Simulation summary

| compound | space group | system | measured | method | remark | result |
|---|---|---|---|---|---|---|
| SrCaN4 | C2 | +1% uniaxial strain along [010] | - | r2SCAN meta-GGA | - | DOS near E_F (about ±0.2 eV) 0.438 states/eV per atom; strain energy 0.327 meV/atom; longitudinal stress in uniaxial tension (+) or compression (−) 0.642 GPa |
| TiS | P6̄m2, no. 187 | - | TiS (R-3m): volume = 14.86 Å³/atom (diffraction) | revTPSS | - | volume 14.7 Å³/atom |
| ordered Mg₀.₆Zn₀.₄Se | I4̄m2, no. 119 | +3% strain along the [110] axis, no transverse cell relaxation | - | GGA-PBEsol | - | strain energy 4.618 meV/atom; longitudinal stress in uniaxial tension (+) or compression (−) 1.992 GPa |
| Ti₆Si₂C | P4/mmm, no. 123 | - | - | optPBE-vdW | - | volume 14.9 Å³/atom |
| Ca₄AsSbO | I4mm, no. 107 | - | - | r²SCAN+D3(BJ) | - | reciprocal of the direction-averaged inverse hole effective mass 0.336 m₀ |
| LaLuSi₂O₇ | C2, no. 5 | - | - | HSE06+BSE | doubtful | binding energy of the lowest Q = 0 exciton 0.823 eV; n(589 nm) with excitonic effects 1.835 |
| Cd₃BiClI₂ | Pm, no. 6 | - | - | MACE-MPA-0 (machine-learned potential) | doubtful: it relaxed to a cell whose proportions differ from the given one's by over 8% | volume 41.8 Å³/atom |
| HfZrCS | R3m, no. 160 | - | - | HSEsol+SOC | - | volume 14.7 Å³/atom |
| HgSnSe | Cmme | at 4.5 GPa | - | GGA-PBEsol | - | volume 23.5 Å³/atom |
| AgBiF₄ | I4₁/amd, no. 141 | +2.4% isotropic strain within the (001) plane | - | HSE06 hybrid DFT | without LO-TO splitting | highest optical phonon frequency at Γ 414 1/cm |
| hexagonal ZnTiO₃ | - | - | formation enthalpy = -309.1 kcal/mol (298 K) | BLYP | - | formation enthalpy -2.61 eV/atom |
| HfTiN2O | I4mm | - | - | PET-OMAD-S (machine-learned potential) | - | G_H 39.67 GPa; Hill Young's modulus E_H 110.1 GPa; elastic stiffness c11 202.4 GPa; elastic stiffness c12 146.3 GPa; elastic stiffness c13 132.5 GPa; elastic stiffness c33 253.3 GPa |
| V₅Ru | Cmmm, no. 65 | +0.75% isotropic strain within the (100) plane | - | SG4 | - | volume 13.0 Å³/atom |
| ordered Mg₀.₅Zn₀.₅Te | P4̄m2, no. 115 | - | - | r²SCAN+D4 | without LO-TO splitting | highest optical phonon frequency at Γ 305 1/cm |
| CuAlO₂ | I4̄2d, no. 122 | - | - | MACE-MPA-0 (machine-learned potential) | - | formation enthalpy -2.02 eV/atom |
| COSe | R3m, no. 160 | - | - | HSE06+D3 | - | computed minimum direct band gap 5.475 eV |
| BaCdO2 | P3121 | - | - | PBEsol+D3(BJ) | - | formation enthalpy -1.90 eV/atom |
| wurtzite CdSe | P6₃mc, no. 186 | +1% isotropic strain within the (101̄0) plane | unstrained CdSe (P63mc): volume = 28.05 Å³/atom (diffraction) | BEEF-vdW | - | volume 30.9 Å³/atom |
| PbTe | P6₃/mmc, no. 194 | -1.2% isotropic strain within the (112̄0) plane | unstrained PbTe (Fm-3m): highest zone-centre phonon = 31.7 cm⁻¹ (a transverse optical mode, at 300 K) | MACE-MPA-0 (machine-learned potential) | without LO-TO splitting | highest optical phonon frequency at Γ 100 1/cm |
| KVBr6 | F-43m | - | - | PET-MAD-S 1.6 (machine-learned potential) | - | formation enthalpy -1.18 eV/atom |
| Ga2AlAsS3 | Cm | - | - | SevenNet-0 (machine-learned potential) | - | formation enthalpy -0.66 eV/atom |
| ordered Ga₀.₂₅Al₀.₇₅N | P4̄3m, no. 215 | +1.5% isotropic strain within the (111) plane | - | PBEsol on HSE06 bands with spin–orbit coupling | doubtful | 300 K hole mobility μ_p, avg. over crystal directions 50.87 cm² V⁻¹ s⁻¹; μ_h,⊥ (⊥ to strained plane, T = 300 K) 119.4 cm² V⁻¹ s⁻¹ |
| Ca₆Sn₂O | Fm3̄m, no. 225 | - | - | SG4 | - | volume 26.0 Å³/atom |
| PtCu₂Al | I4̄m2, no. 119 | - | - | r2SCAN meta-GGA | - | compression modulus 184 GPa |
| Bi2SeO6 | Ccce | - | - | r2SCAN meta-GGA | - | length of lattice vector a 5.727 Å; lattice constant b 15.22 Å; lattice constant c 5.746 Å; ρ 7.862 g cm⁻³; avg. NN distance r_NN 1.949 Å |
| MgZnHg₂S₄ | Cm, no. 8 | - | - | HSE06 hybrid DFT | - | computed bandgap 1.57 eV |
| Ag2GaBO4 | I-4 | - | - | r2SCAN meta-GGA | - | formation enthalpy -1.48 eV/atom |
| TiIr | Cmmm, no. 65 | - | - | MS2 | - | DOS near E_F (about ±0.2 eV) 0.647 states/eV per atom; mean magnitude of the group velocity on the Fermi surface 3.634 10⁵ m/s |
| LaCaSi₄ | P3̄m1, no. 164 | lattice parameters set to SrCaSi₄ values | - | r²SCAN-L | - | DOS near E_F (about ±0.2 eV) 0.353 states/eV per atom |
| TiAgZnGa | Pmmm, no. 47 | - | - | PET-OMat-S (machine-learned potential) | - | G_H 34.06 GPa; Hill Young's modulus E_H 91.78 GPa; VRH Poisson's ratio 0.347; polycrystalline longitudinal sound velocity 4.417 km/s; transverse elastic wave velocity in the polycrystal 2.137 km/s; Debye temperature Θ_D from the average sound velocity 282.7 K |
| NaSbSe₂ | R3̄m, no. 166 | - | NaSbSe2 (Fm-3m): band gap = 1.3 eV (298 K, approximate) | HSE06 hybrid DFT | - | computed minimum direct band gap 1.456 eV |
| Ga₂SbBi | P4̄m2, no. 115 | - | - | r2SCAN meta-GGA | - | elastic stiffness c44 34.84 GPa; VRH Poisson's ratio 0.253; polycrystalline longitudinal sound velocity 3.635 km/s; transverse elastic wave velocity in the polycrystal 2.090 km/s; Debye temperature Θ_D from the average sound velocity 221.5 K |